monoclinic PSe (P2_1/c, #14) by HSE -> computed band gap 2.91 eV
rhombohedral SrCd3O4 (R-3m, #166) by HSE -> computed band gap 1.82 eV
trigonal potassium pentavanadate (K3V5O14) (P31m, #157) by HSE -> computed band gap 3.53 eV
orthorhombic Al2GeO5 (Pnnm, #58) by r²SCAN -> computed band gap 4.52 eV
tetragonal beryllium silicate (Be2SiO4) (I-42d, #122) by DD-r2SCANH -> computed band gap 10.23 eV; vs experiment: Be2SiO4 (R-3): band gap 8.5 eV (single crystal, 300 K, estimate from VUV reflection and luminescence excitation spectra)
rhombohedral PbHfTiSnO6 (R3m, #160) by HSE -> computed band gap 3.15 eV
hexagonal GaB4N4 (P-6m2, #187) by r2SCAN+rVV10 -> computed band gap 0.00 eV
monoclinic Ca4MgAl10C10 (C2/m, #12) by r2SCANh -> computed band gap 1.89 eV
orthorhombic Cs3VTe3S (Pnma, #62) by HSE -> computed band gap 1.90 eV
rhombohedral Sr2Hf7O16 (R-3, #148) by HSE -> computed band gap 6.14 eV
orthorhombic K2NaSbSe2S2 (Fmm2, #42) by DD-r2SCANH with spin-orbit coupling -> computed band gap 3.39 eV
monoclinic sodium orthoniobate (Na3NbO4) (P2/c, #13) by DD-RSH-CAM with spin-orbit coupling -> computed band gap 7.55 eV